Computed values

Q: What does r²SCAN+rVV10 give for CdGeSe3 (C222_1)?
A: The shear modulus is 13 GPa and the Young's modulus is 34 GPa.

Task: estimate the r2SCAN result for TbCoIn5 (P4/mmm).
Answer: shear modulus 42 GPa and Young's modulus 106 GPa

Task: estimate the r2SCAN result for Li2Ba3Zr(PO4)4 (P3).
Answer: shear modulus 31 GPa and Young's modulus 78 GPa

Task: estimate the r²SCAN+U result for Na2CeNiO4 (P4_122).
Answer: shear modulus 50 GPa and Young's modulus 129 GPa

Q: What does r2SCAN give for B1 CeC?
A: The shear modulus is 42 GPa and the Young's modulus is 113 GPa.

Q: What does r²SCAN+rVV10 give for LiMg4Pd4GeSb3 (R3m)?
A: The shear modulus is 36 GPa and the Young's modulus is 97 GPa.

Task: estimate the r²SCAN+rVV10 result for YScTe6 (Amm2).
Answer: shear modulus 24 GPa and Young's modulus 61 GPa

Q: What does r2SCAN give for Ag3Cu3Ta2Te8 (R3m)?
A: The shear modulus is 15 GPa and the Young's modulus is 38 GPa.

Task: estimate the PBEsol result for cubic BaZrO3.
Answer: shear modulus 98 GPa and Young's modulus 245 GPa
Experiment gives it a shear modulus of 103 GPa and a Young's modulus of 240.5 GPa (polycrystal, 96% dense, 298 K).

Task: estimate the r²SCAN+U result for NiAs2O4 (P4_2/mbc).
Answer: shear modulus 31 GPa and Young's modulus 81 GPa

Task: estimate the r2SCAN result for Sr2BiO4 (Pbam).
Answer: shear modulus 48 GPa and Young's modulus 124 GPa

Q: What does r2SCAN give for NaLiSrMgF6 (P2_1)?
A: The shear modulus is 30 GPa and the Young's modulus is 79 GPa.